r2SCAN run on BN (P63/mmc), +1.2% biaxial strain parallel to (0001) finished: calculated minimum direct band gap = 4.151 eV; vs expt.: BN (hexagonal (h-BN), P63/mmc): smallest direct gap = 6.4 eV (film, 300 K, photocurrent spectroscopy)
r2SCAN+rVV10 run on AlN3Sc2 (Immm) finished: hole effective mass (harmonic mean over directions) = 0.400 m₀
PBE run on ordered Hf0.5Zr0.5SiO4 (I-4m2) finished: length of lattice vector a = 6.649 Å, unit cell dimension c = 6.018 Å, ρ = 5.666 g cm⁻³, mean nearest-neighbor separation = 1.723 Å, distance from zirconium to the closest atom in its first coordination shell = 2.145 Å, largest Zr–ligand distance in the first coordination shell = 2.286 Å
PBEsol run on C2NbSi (P63mc), at 5 GPa finished: mean atomic volume = 12 Å^3/atom
vdW-DF2 run on Au5Bi (R32) finished: formation energy from the elements = 0.1 eV per atom
PBEsol run on C5Hf2Nb2Ti (I4mm) finished: mean atomic volume = 11 Å^3/atom
SevenNet-l3i5 (machine-learned potential) run on Hf4CN3 (Pmmm), +1.2% uniaxial strain along [001] finished: mean atomic volume = 12 Å^3/atom
HSE06@PBE run on MgZn2Se3 (Pmm2) finished: calculated minimum direct band gap = 2.457 eV